We ran r2SCAN+rVV10 on CsRb3Cd4Cl12 (Pm) and found that its average volume per atom is 27.2 Å^3/atom.
We ran r2SCAN+rVV10 on Cd$_{6}$Se$_{8}$Sn (F-43m) and found that its volumetric mass density is 5.58 g cm⁻³, its ΔE vs. competing phases is 67 meV per atom and its cohesive energy per atom is 2.81 eV/atom.
We ran r²SCAN on an interstitial O atom (O$_{i}$) in B$_{6}$Ta$_{11}$W (Cm) and found that its partial atomic volume of a single added O atom is 10.7 Å³ and its total magnetic moment of the cell with one extra O atom relative to the pristine cell is 0.00 Bohr magnetons.
When BeAl7Ta16O48 (Cmmm) (element: Be) is calculated with harmonic phonons (r2SCAN, with PBEsol+U's Born charges), the r2SCAN frequency of the lowest optical mode at Γ (negative values denote imaginary frequencies) is -295 1/cm, the r2SCAN frequency of the highest-lying Γ phonon before the LO-TO correction is 855 1/cm, the ω$_{min}$ at cell-doubling q-points (r2SCAN, negative if imaginary) is -295 1/cm, the frequency of the most unstable phonon mode from r2SCAN (negative, or 0 if all modes are stable) is -295 1/cm and the maximum phonon energy ħω_max (r²SCAN) is 857 1/cm.
When N$_{4}$Sc$_{2}$Zr$_{3}$ (R-3m) is calculated with r²SCAN, the average volume per atom is 13.4 Å^3/atom.
When a neutral vacant In site (Va$_{In}$) in Hf$_{4}$InN$_{3}$Sn$_{2}$ (R-3m) (in the indium-rich limit) is calculated with r²SCAN, the energy of formation is 1.19 eV.
When Hg$_{3}$InNa$_{2}$ (P-6m2) is calculated with r2SCAN+rVV10, the heat of formation is -0.26 eV/atom.
When AgCaIO$_{6}$Sr (P2$_{1}$) is calculated with the study of doping limits (r2SCAN, against HSE06's band edges), the lowest Fermi level attainable by p-type doping, referenced to the VBM is 1.01 eV.
We ran r²SCAN on Al$_{4}$PtRu$_{2}$ (I4/mmm) and found that its net magnetization is 0.00 μ_B/atom.
When Co5Si (P4/mmm) (double counting: fixed, kelvin: 600) is calculated with r2SCAN+DMFT at 600 K with a fixed double counting, paramagnetic, the paramagnetic DMFT band gap is 0.0 eV.
We ran r²SCAN on Co$_{8}$CrMn$_{7}$S$_{16}$ (P2) and found that its volumetric mass density is 3.81 g cm⁻³, its ΔE vs. competing phases is 43 meV per atom and its cohesive energy per atom is 4.25 eV/atom.
When CuO$_{3}$Si (Pmma) is calculated with r2SCAN+rVV10, the theoretical bandgap is 1.76 eV. When CuO3Si (dehydrated dioptase, R-3) is measured, the band gap is 3.52 eV (powder, 300 K, UV-VIS reflectance).
When O$_{24}$P$_{6}$TaTeTi$_{2}$ (R3) is calculated with r2SCANh, the theoretical E$_{g}$ (direct) is 2.43 eV, the theoretical band gap with SOC is 2.36 eV, the volumetric mass density is 3.51 g cm⁻³ and the ΔE vs. competing phases is 21 meV per atom.
When Ag$_{7}$Nb$_{8}$O$_{24}$ (R3) is calculated with r²SCAN (remark: the magnetic order is undecided), the net magnetization is 0.02 μ_B/atom.
We ran r²SCAN on Cu$_{2}$Nb$_{3}$Pb$_{2}$ (Cmmm) and found that its heat of formation is 0.10 eV/atom.
When N$_{2}$Pt$_{7}$Ti$_{9}$ (Pm-3m) (non-spin-polarized) is calculated with r²SCAN, the volumetric mass density is 11.72 g cm⁻³, the cohesive energy per atom is 6.18 eV/atom and the density of states at the Fermi level is 0.944 per eV per atom.